B2 YZn, -1.5% [001] uniaxial strain | DFT-LDA | density of states within about 0.2 eV of the Fermi energy 1.169 states/eV per atom | average Fermi velocity 2.739 10⁵ m/s | strain-induced change in total energy 0.918 meV/atom | uniaxial tensile stress (negative in compression) -0.865 GPa
AgGaTe2 (I-42d) | GGA-PBEsol | G_VRH 18.14 GPa | Hill-averaged Young's modulus 48.45 GPa | second-order elastic constant C11 65.74 GPa | second-order elastic constant C12 41.60 GPa | second-order elastic constant C13 41.48 GPa
Al2As2GaN (I-4m2, no. 119) | GGA-PBEsol | second-order elastic constant C44 57.76 GPa | VRH Poisson's ratio 0.281 | empirically estimated Vickers hardness 7.317 GPa | longitudinal acoustic velocity (polycrystalline average) 5.935 km/s | transverse acoustic velocity vT in polycrystalline form 3.276 km/s | Debye temperature from elastic wave velocities 417.6 K
rhombohedral GeTe, ε_biax = +2.4% in the (0001) plane, all other strains zero | B3PW91 | calculated smallest direct gap 1.429 eV
AuAlGa (F-43m), 1 + 1 superlattice | PET-OMAD-S (machine-learned potential) | G_VRH 19.63 GPa | Hill-averaged Young's modulus 55.07 GPa | largest normal-mode wavenumber at the simulation cell's Brillouin-zone center 226.3 cm-1 | VRH Poisson's ratio 0.403 | longitudinal acoustic velocity (polycrystalline average) 3.684 km/s | transverse acoustic velocity vT in polycrystalline form 1.484 km/s
α-LiAlO2 (R-3m) | PW91 | calculated bandgap 6.24 eV
Ag2AlNi (F-43m, no. 216) | DFT-LDA | cell volume per atom 14.1 Å³ per atom
Sr3CaO4 (Pm-3m) | PBE+D3 | calculated bandgap 3.33 eV
rutile SnO2 (P42/mnm), started as Pnnm | PET-OMAD-S (machine-learned potential) | lattice thermal conductivity at 300 K, averaged over x, y and z 36.90 W/m-K | κL perpendicular to c at 300 K 31.17 W/m-K | lattice thermal conductivity parallel to c (300 K) 48.36 W/m-K | lattice thermal conductivity (κxx + κyy + κzz)/3 at 300 K with one isotope per element 38.91 W/m-K [experiment: thermal conductivity 0.311 W/(cm K), or 31.1 W/(m K) (ceramic, 315 K, 98 wt% SnO2, bulk density 6.5 g/cm3), thermal conductivity 55 W/(m K) (rutile, in the basal plane), thermal conductivity 98 W/(m K) (along c, 300 K)]
F3Mg3N (Pm-3m, no. 221), biaxial ε∥ = -1.2%, (111) plane | PET-OMAD-S (machine-learned potential) | strain-induced change in total energy 2.547 meV/atom | mean in-plane stress σ∥ (positive = tensile) -3.235 GPa
MoRu2 (I4/mmm) | r²SCAN | cell volume per atom 14.3 Å³ per atom
AgPt (I41/amd, no. 141) | r²SCAN | density of states within about 0.2 eV of the Fermi energy 0.638 states/eV per atom | average Fermi velocity 3.385 10⁵ m/s | direction-averaged ωp 4.223 eV | intraband plasma energy for polarisation parallel to the basal plane 4.158 eV | Drude plasma energy ħω_p along the c axis 4.351 eV | (ρλ)_avg over directions 14.91 10⁻¹⁶ Ω m²
F6NaP (Fm-3m, no. 225), biaxial ε∥ = +3%, (001) plane | HSE06@PBE | calculated bandgap 9.61 eV
ordered Ge0.25Si0.75 (Fmm2, no. 42) | GGA-PBEsol | Debye temperature from elastic wave velocities 452.4 K
GaSb, under 2 GPa | r²SCAN+D4 | cell volume per atom 27.5 Å³ per atom
zinc blende AlP (F-43m, no. 216), +0.8% [001] uniaxial strain | HSE06@PBE | calculated bandgap 2.27 eV [experiment: unstrained AlP (zincblende, F-43m): band gap 2.41 eV (300 K, indirect)]
CTiW (I-4m2, no. 119) | r²SCAN | second-order elastic constant C33 296.4 GPa | second-order elastic constant C44 98.61 GPa | VRH Poisson's ratio 0.299 | longitudinal acoustic velocity (polycrystalline average) 5.909 km/s | transverse acoustic velocity vT in polycrystalline form 3.167 km/s | Debye temperature from elastic wave velocities 449.5 K
matlockite-type FISr, in the BaFI lattice | rev-vdW-DF2 | electron band mass 0.29 m0
ordered AlAs0.5Sb0.5 (P-4m2, no. 115), under 4 GPa | PET-OMat-S (machine-learned potential) | lattice thermal conductivity at 300 K, averaged over x, y and z 35.41 W/m-K | κL perpendicular to c at 300 K 37.34 W/m-K | lattice thermal conductivity parallel to c (300 K) 31.55 W/m-K | lattice thermal conductivity (κxx + κyy + κzz)/3 at 300 K with one isotope per element 35.97 W/m-K
CNbTa (P3m1, no. 156) | GGA-PBEsol | electrical resistivity at 300 K 21.1 μΩ cm
zircon-type LuPO4 (I41/amd) | PET-OMAD-S (machine-learned potential) | G_VRH 68.72 GPa | Hill-averaged Young's modulus 172.2 GPa | second-order elastic constant C11 211.2 GPa | second-order elastic constant C12 54.29 GPa | second-order elastic constant C13 60.32 GPa | second-order elastic constant C33 284.0 GPa [experiment: shear modulus 73.3 GPa (Hill average of elastic constants measured by Brillouin scattering), Young's modulus 192.1 GPa (Hill average of elastic constants measured by Brillouin scattering), C11 320 GPa (Brillouin scattering), C12 36 GPa (Brillouin scattering), C13 115 GPa (Brillouin scattering), C33 382 GPa (Brillouin scattering)]
InP, -1.5% [001] uniaxial strain | rev-vdW-DF2 | strain-induced change in total energy 0.953 meV/atom | uniaxial tensile stress (negative in compression) -0.758 GPa
AlB2-type B2Zr (P6/mmm, no. 191), under 10 GPa | GGA-PBEsol | cell volume per atom 9.7 Å³ per atom [experiment: B2Zr (P6/mmm) at ambient pressure: volume 10.18 Å³/atom (diffraction)]
IrAgCu2 (P4/mmm) | GGA-PBEsol (remark: without LO-TO splitting) | maximum zone-center phonon frequency (no LO-TO splitting) 247 cm-1